Computed values

* CsCNS (space group No. 62), applied [010]–[001] shear of +2.4%: PET-OMAD-S+D3(BJ) (machine-learned potential) elastic strain energy 0.044 meV atom⁻¹, stress in shear 0.029 GPa
* CoFeB$_{2}$ (space group No. 31): AM05 (remark: doubtful: it includes the strain energy of another functional's geometry) ΔE$_{f}$ -0.45 eV per atom
* L10 RhTi, biaxial ε$_{∥}$ = -2%, (110) plane: DFT (PBE) unit-cell edge length a 2.969 Å, cell length c 3.347 Å, crystallographic density D$_{x}$ 8.497 g/cm3, mean nearest-neighbour distance 2.647 Å, minimum first-shell distance around Ti 2.647 Å, first-shell Ti bond distance (max.) 2.969 Å [expt.: unstrained RhTi (phase not stated): density = 8.31 g/cm³; unstrained RhTi (tetragonally distorted CsCl type, P4/mmm): a = 2.95, c = 3.36 Å]
* Al$_{6}$N$_{3}$PAs$_{2}$ (space group No. 8), uniaxial [001] strain of -3%: revPBE+D3(BJ) elastic strain energy 4.610 meV atom⁻¹, uniaxial stress (tension positive) -3.367 GPa
* lanthanum scandate (space group No. 156): DFT (PBE) effective mass of electrons 1.04 m0
* ordered Bi$_{2}$Se$_{0.5}$Te$_{2.5}$, 2D slab, uniaxial strain ε$_{yy}$ = +1.2%, y in-plane and ⊥ shortest lattice vector: DFT (PBE) calculated minimum direct band gap 1.221 eV
* Mg2Zn2S3Se (space group P3m1), -0.8% biaxial strain in the (0001) plane: SevenNet-l3i5+D3(BJ) (machine-learned potential) atomic volume 21.5 Å3/atom
* Pt$_{2}$CoNi (space group No. 65), biaxial ε$_{∥}$ = -1%, (010) plane: DFT (PBEsol) atomic volume 12.8 Å3/atom
* TiNbCSi (space group No. 123), under 1.5 GPa pressure: DFT (PBE) N(E) within ~0.2 eV of E$_{F}$ 0.445 states/eV per atom, mean Fermi velocity ⟨v$_{F}$⟩ 4.862 10⁵ m/s
* InGaAl2O6 (space group R3), +1.5% biaxial strain in the (0001) plane: DFT (PBEsol) harmonic average of the effective mass of holes over crystal directions 1.998 m0, elastic strain energy 5.894 meV atom⁻¹, direction-averaged in-plane stress σ$_{ip}$ (positive for tension) 6.618 GPa
* orthorhombic tridymite (SiO2) (space group C2221): BKS (force field) (remark: without LO-TO splitting) maximum zone-center phonon frequency (no LO-TO splitting) 1266 cm^-1 [expt.: SiO2 (rutile (stishovite), P42/mnm): highest zone-centre phonon = 967 cm⁻¹ (Raman scattering)]
* FeCo (space group No. 65), uniaxial [100] strain of +4.5%: DFT (PBEsol) net magnetization 2.17 μ_B/atom [expt.: unstrained FeCo (Pm-3m): saturation moment per atom = 2.42 μB (ordered alloy)]
* Hg4Se3Te (space group P3m1): SevenNet-0+D3(BJ) (machine-learned potential) ΔE$_{f}$ -0.16 eV per atom
* AuAgK$_{4}$SbAs (space group No. 8): PET-OMAD-S (machine-learned potential) atomic volume 30.8 Å3/atom
* calcium magnesium silicide (space group No. 62), biaxial ε$_{∥}$ = -1.5%, (001) plane: DFT (PBEsol) atomic volume 21.9 Å3/atom [expt.: unstrained CaMgSi (Pnma): volume = 22.93 Å³/atom (296 K, diffraction)]
* GaSc$_{5}$N$_{6}$ (space group No. 12), fixed Sc$_{5}$InN$_{6}$ cell: DFT (PBEsol) (remark: doubtful: the gap is so narrow that the bands may be inverted) harmonic average of the effective mass of holes over crystal directions 0.358 m0
* sodium ferrite (space group No. 12): PBEsol+U net magnetization 0.00 μ_B/atom [expt.: NaFeO2 (R-3m): saturation moment per atom = 1.25 μB (in a saturating field, pulsed-field magnetization to 25 T)]
* Al$_{4}$InAsSb$_{4}$ (space group No. 160): r2SCAN meta-GGA (remark: doubtful: it includes the strain energy of another functional's geometry) ΔE$_{f}$ -0.28 eV per atom
* NiCoSb$_{2}$ (space group No. 99): DFT (PBEsol) atomic volume 16.5 Å3/atom
* ordered Ba<sub>0.5</sub>Ca<sub>0.5</sub>HfO<sub>3</sub> (space group P4mm, no. 99): DFT (PBE) calculated minimum direct band gap 3.818 eV
* Ga$_{3}$NAsSb (space group No. 156): PET-MAD-S 1.6 (machine-learned potential) ΔE$_{f}$ -0.05 eV per atom
* Zn$_{4}$Se$_{2}$STe (space group No. 6), biaxial ε$_{∥}$ = -0.75%, (010) plane: rSCAN calculated band-gap energy 1.40 eV
* Sn$_{2}$AgAu (space group No. 187): PET-OMat-S (machine-learned potential) B$_{0}$ 62 GPa
* LiBiO3 (space group R-3c), on the lattice of LiNbO3: r2SCAN meta-GGA effective mass of electrons 0.59 m0
* Ga₃TeSeS, 2D sheet: PBE0@PBE ionisation energy 6.45 eV
* TiZrSr$_{2}$O$_{6}$ (space group No. 38), starting from the Amm2 structure: rigid-ion Morse (force field) (remark: doubtful) atomic volume 13.3 Å3/atom
* Sc2ZrAs2Se2 (space group Pmmm), +1% biaxial strain in the (001) plane: DFT-LDA first-shell Sc bond distance (max.) 2.673 Å, lattice strain Δd/d$_{0}$ of the (001) planes -0.258 %
* NiPt$_{2}$Si$_{6}$ (space group No. 164): DFT (PBE) crystallographic density D$_{x}$ 7.327 g/cm3, mean nearest-neighbour distance 2.423 Å, unit-cell edge length a 4.049 Å, cell length c 9.856 Å, average of the 8 shortest interatomic distances from the Pt site 2.507 Å
* Sn$_{2}$InAg$_{9}$ (space group No. 187): PET-OMat-S (machine-learned potential) B$_{0}$ 71 GPa
* Mn2SbPSe6 (space group R3), -1.2% biaxial strain in the (0001) plane: rVV10 lattice strain Δd/d$_{0}$ of the (0001) planes 1.383 %
* TiHfSi$_{2}$O$_{8}$ (space group No. 119), biaxial ε$_{∥}$ = +2.4%, (001) plane: DFT (PBEsol) calculated minimum direct band gap 2.438 eV
* Al$_{8}$CoLu$_{2}$ (space group No. 123), applied [100]–[001] shear of +0.75%: DFT (PBEsol) calculated band-gap energy 0.00 eV